Calculated properties

Bi2Rh3S2 (space group I2_13, No. 199) by r2SCAN, from the optical spectrum → plasma frequency ωp of the free electrons 2.47 eV
K2GeTe4 (space group P21/c) by r²SCAN → E_form -0.67 eV/atom
BiMnVO5 (space group P-1) by r2SCAN+U, with HSE06's ε∞ → highest phonon frequency at Γ with the non-analytical term correction 913 1/cm, maximum refractive index n over all polarization directions 2.20
Pb3B2O6 (space group P-1, No. 2) by r²SCAN → ρ 7.42 g cm⁻³, energy above the convex hull of competing phases 43 meV atom⁻¹, E_coh per atom 5.31 eV/atom
copper(II) orthovanadate (space group P-1, No. 2), temperature: 300 by Boltzmann equation in PET-OMat, on a structure that the potential relaxed and DFT didn't → directionally averaged lattice contribution to the thermal conductivity at 300 K (MLFF + BTE) 4.94 W/mK, mean phonon thermal conductivity κph at 300 K for isotopically pure material (Boltzmann transport, machine-learned force field) 4.96 W/mK, mean relative phonon linewidth at 300 K (BTE, machine-learning potential) 2.40 %, proportion of lattice thermal conductivity due to interband phonon tunnelling at 300 K (Boltzmann transport, machine-learned interatomic potential) 7.00 %, relative contribution of four-phonon processes to the scattering of heat-carrying modes at 300 K, from the Boltzmann transport equation with a machine-learned potential 9.0 %, phonon MFP at 50% of cumulative κL at 300 K from the Boltzmann transport equation with an MLIP 23.8 nm
CuGa2O4 (space group I41/amd) by HSE06, on the structure from r2SCAN+U → high-frequency dielectric constant ε∞ 4.16
Li2PdAl (space group F-43m), wavelength: 633, thickness: 10 by r²SCAN → smallest principal plasma frequency ħω_p 7.63 eV, Ep,mid/Ep,max of the three principal plasma energies 1, reflectance R at λ = 633 nm 87 %, plasmonic quality factor −ε1/ε2 at 633 nm 3.42, CIELAB lightness 93, a* value -3
GaTa4Si (space group P4/mcc, No. 124) by r²SCAN → ρ 13.88 g cm⁻³, energy above the convex hull of competing phases 10 meV atom⁻¹, E_coh per atom 7.02 eV/atom, total DOS at the Fermi energy 0.54 per eV per atom
AlOs5Ti4 (space group P4/mmm, No. 123) by r²SCAN → degree of current spin polarization (negative when minority-spin dominated) 0.00 %, minimum plasma energy ħω_p over all directions 3.04 eV, maximum directional plasma frequency ωp,max 4.85 eV, resistivity–mean free path product 19.2 10⁻¹⁶ Ω m², best-axis ρλ product 15.9 10⁻¹⁶ Ω m², ρλ along the worst axis 32.1 10⁻¹⁶ Ω m²
disilicon dinitride oxide (space group Cmc2_1, No. 36) by r²SCAN → average volume per atom 11.9 Å3/atom [experiment: volume 11.81 Å³/atom (diffraction)]
Cu2CdSiSe3S (space group Cm) by phonons at Γ and the response to a field (r2SCAN) → static permittivity entered in the AMSET transport calculation 10.7, effective polar-optical-phonon (POP) energy 24 meV
MnFe4Ga (space group P-3m1) by r²SCAN → hyperbolic window width ΔE 0.00 eV, metric chroma (C*) 6, CIELAB lightness 78, a* value 3, colour coordinate b* 5, smallest principal plasma frequency ħω_p 4.89 eV
ZnY3S2 (space group Cmcm, No. 63), spin-orbit: if heavy by r2SCAN with the coupling to phonons → Sommerfeld coefficient γ (r2SCAN, SOC-corrected where applicable) 11.16 mJ/(mol K²)
antiperovskite PtMn3N (space group Pm-3m, No. 221) by r²SCAN → solar absorptance of a flat surface 47 %, T_vis (daylight, 200 nm thick film) 0.00 %, plasmonic quality factor −ε1/ε2 at 555 nm 0.00, reflectance R at λ = 555 nm 53 %
Ga3ZnCa2 (space group Cm, No. 8) by r²SCAN → average volume per atom 20.7 Å3/atom
Ag2SrGeS4 (space group I222, No. 23) by DD-RSH-CAM with spin-orbit coupling → offset of the lowest direct gap above the band gap calculated with DD-RSH-CAM 0.30 eV
La3CS2 (010) (space group Fddd, No. 70) by r²SCAN → vacuum work function 2.19 eV
TiCrIr2B2 (space group P-62m) by Meep, on r2SCAN → contrast for dense lines and spaces on the mask 93.3 %, mask ΔBF between two pitches 8.5 nm
SnInSb (space group P3m1, No. 156) by the Boltzmann equation for a metal (on r2SCAN's electron-phonon coupling, with PBEsol's spin-orbit correction) → conduction-electron mean free path at 300 K calculated with r2SCAN plus any correction for spin-orbit interaction 8.2 nm, phonon contribution to the electrical resistivity at 300 K at the r2SCAN level, with any spin-orbit coupling (SOC) correction included 21.13 uOhm cm, 300 K resistivity of 8-nm-wide square nanowires from r2SCAN, corrected for spin-orbit interaction where applicable 40.8 uOhm cm, Drude relaxation time at 300 K (r2SCAN, with any spin-orbit correction) 6.6 fs, maximum-to-minimum directional resistivity ratio 1.13, lowest principal resistivity ρ_min at 300 K (phonon scattering only) 19.54 uOhm cm
CdLi2GeTe4 (space group I-42m, No. 121) by r2SCAN+rVV10 → shear elastic modulus 12 GPa, elastic modulus (E) 31 GPa
Ru7B3 (space group P63mc) by r²SCAN → 300 K resistivity of 8-nm-wide square nanowires from r2SCAN, corrected for spin-orbit interaction where applicable 119.4 uOhm cm, Drude relaxation time at 300 K (r2SCAN, with any spin-orbit correction) 4.9 fs, r2SCAN Ziman electron-phonon resistivity at 77 K, SOC-corrected where applicable 19.06 uOhm cm, plasma frequency ωp (r²SCAN, with any spin-orbit correction) 2.72 eV, phonon-limited temperature coefficient of resistivity α (300 K) 0.376 % per K, ρ_max/ρ_min over directions (r2SCAN, SOC-corrected where applicable) 1.45
β-NiB4O7 by r2SCAN+DMFT at 600 K with no U on the anions, paramagnetic, at long wavelengths → static electronic refractive index (DFT+DMFT) 1.75
Ti3Si2 (space group P4/mbm, No. 127) by optB86b-vdW → average volume per atom 15.1 Å3/atom
hafnon (hafnium(IV) silicate) by HSE06 → computed band gap 7.28 eV [experiment: HfSiO4 (amorphous): band gap 6.0 eV]
Li2BaPb3 (space group P6/mmm), (30-31) surface by r²SCAN → specific surface energy 0.46 J m-2
MnSn2 (space group I4/mcm) by r²SCAN → ρ 7.68 g cm⁻³, E_coh per atom 3.23 eV/atom, total DOS at the Fermi energy 0.36 per eV per atom
Sr2CoAl8 (space group P4/mmm) by r²SCAN → average volume per atom 19.7 Å3/atom
Ti5C3As2 (space group R-3m) by PBEsol → ρ(300 K) 31.1 uOhm cm
ScV2O6 (space group Cm) by Slack's formula on r2SCAN+U's elastic constants → phonon thermal conductivity at T = 300 K (Slack model) 5.57 W/mK
Ga7Li2 (space group Cm, No. 8) by r2SCAN, of the electrons alone, at long wavelengths → optical anisotropy Δn 0.245, RI 5.061
Ru6Zr5Mg (112) (space group Immm, No. 71) by r²SCAN → vacuum work function 3.87 eV
PdSeS (space group P2_12_12_1, No. 19) by HSE06+D3 → average volume per atom 19.6 Å3/atom